Calculated properties

At the DFT-PBEsol level, ordered Ba0.5Sr0.5HfO3 (space group P4/mmm, no. 123) ((110) biaxial strain, ε = -0.8%) shows a volume of 14 Å³ per atom.
At the MACE-MPA-0 (machine-learned potential) level, ordered Sc0.5In0.25Ga0.25N (space group I4/mmm, no. 139) ((001) biaxial strain, ε = +3%) shows a volume of 12 Å³ per atom.
At the DFT-PBE level, LiBiSn2O6 (space group P4/mmm, no. 123) shows a volume of 13 Å³ per atom.
At the DFT-r2SCAN level, Mo3P (space group I-42m, no. 121) shows a volume of 14 Å³ per atom. In experiments on Mo3P (I-42m), the volume is 14.46 Å³/atom (173 K, diffraction).
According to GFN1-xTB (tight binding), cubic TiS2 (space group Fd-3m, no. 227) ((001) biaxial strain, ε = +1.5%) has a volume of 19 Å³ per atom. In experiments on unstrained TiS2 (C2/m), the volume is 39.12 Å³/atom (diffraction).
At the PET-OMAD-S (machine-learned potential) level, tetragonal BaTiO3 (space group P4mm) shows a volume of 13 Å³ per atom. Measurements on BaTiO3 (P4mm) find a volume of 12.81 Å³/atom (298 K, diffraction).
According to DFT-PBE, trigonal Te ((0001) biaxial strain, ε = -1%) has a volume of 35 Å³ per atom. In the lab, unstrained Te (P3121) shows a volume of 33.94 Å³/atom (diffraction).
According to PET-OMAD-S (machine-learned potential), ordered ZnSe0.5Te0.5 (space group P-4m2, no. 115) has a volume of 25 Å³ per atom.
At the SevenNet-l3i5 (machine-learned potential) level, YScAl2N4 (space group Pmm2) shows a volume of 11 Å³ per atom.
According to DFT-PBEsol, Ga2Te5 (space group I4/m) has a volume of 30 Å³ per atom.
According to PET-OMAD-S (machine-learned potential), zinc-blende BSb has a volume of 18 Å³ per atom.
At the DFT-PBEsol level, monoclinic Gd2O3 shows a volume of 14 Å³ per atom. Experimentally, Gd2O3 (Ia-3) has a volume of 15.70 Å³/atom (diffraction).
At the PET-OMAD-S (machine-learned potential) level, ordered Mg0.5Cd0.5S (space group R-3m, no. 166) shows a volume of 19 Å³ per atom.
At the PBE+D3(BJ) level, TaTe2 (space group P63/mmc, no. 194) shows a volume of 26 Å³ per atom. Experimentally, TaTe2 (C2/m) has a volume of 26.32 Å³/atom (diffraction).
According to PET-OMat-S+D3(BJ) (machine-learned potential), ordered TlAlS0.5Se1.5 (space group P3m1, no. 156) (-2.4% uniaxial deformation along [1-100]) has a volume of 26 Å³ per atom.
At the DFT-r2SCAN level, rock-salt HfN (space group Fm-3m, no. 225) (10 GPa) shows a volume of 11 Å³ per atom. Experimentally, HfN (Fm-3m) at ambient pressure has a volume of 11.53 Å³/atom (diffraction).
According to MACE-MPA-0 (machine-learned potential), PdNiGe2 (space group Pmn21, no. 31) (+4.5% uniaxial deformation along [001]) has a volume of 15 Å³ per atom.
According to DFT-PBE, Na2ZrMoO6 (space group R3) has a volume of 13 Å³ per atom.
According to DFT-PBEsol, Pb2BiTaO6 (space group Amm2) (-3% biaxial strain in the (100) plane) has a volume of 16 Å³ per atom.
According to DFT (LDA), CuGaCd (space group Pmmm, no. 47) ((001) biaxial strain, ε = -2.25%) has a volume of 17 Å³ per atom.
According to PBE+D3(BJ), Mo2VReS8 (space group Pmm2, no. 25) ((010) biaxial strain, ε = +3%) has a volume of 18 Å³ per atom.
At the MACE-MPA-0 (machine-learned potential) level, Cu2CdSnO4 (space group P-3m1, no. 164) shows a volume of 15 Å³ per atom.
At the PBE+D3(BJ) level, TiMo2NbS8 (space group P3m1, no. 156) ((0001) biaxial strain, ε = +2%) shows a volume of 18 Å³ per atom.
At the PET-OMat-S+D3(BJ) (machine-learned potential) level, W2Mo2S3Se5 (space group P3m1) (-0.75% biaxial strain in the (0001) plane) shows a volume of 19 Å³ per atom.
At the DFT-PBE level, K6CdTe4 (space group P63mc) shows a volume of 42 Å³ per atom.
According to DFT-PBE, Ir2PtCuAl4 (space group Pm, no. 6) (+2% uniaxial deformation along [100]) has a volume of 14 Å³ per atom.
According to DFT-PBEsol, Y2Sc2InN5 (space group R3m, no. 160) (-2.25% uniaxial deformation along [0001]) has a volume of 13 Å³ per atom.
At the DFT-PBE level, Mg4S2SeTe (space group P3m1) (-1.5% biaxial strain in the (0001) plane) shows a volume of 26 Å³ per atom.
At the DFT-PBE level, LaY (space group P-6m2) (+2.4% biaxial strain in the (0001) plane) shows a volume of 36 Å³ per atom.
At the r2SCAN+D3(BJ) level, TaMo3S8 (space group Imm2) (+3% biaxial strain in the (010) plane) shows a volume of 19 Å³ per atom.
At the DFT-PBE level, PbSnSSe (space group Pmm2, no. 25) shows a volume of 28 Å³ per atom.
At the EAM (force field) level, CoAu2Cu (space group C2/m, no. 12) ((100) biaxial strain, ε = +2%) shows a volume of 15 Å³ per atom.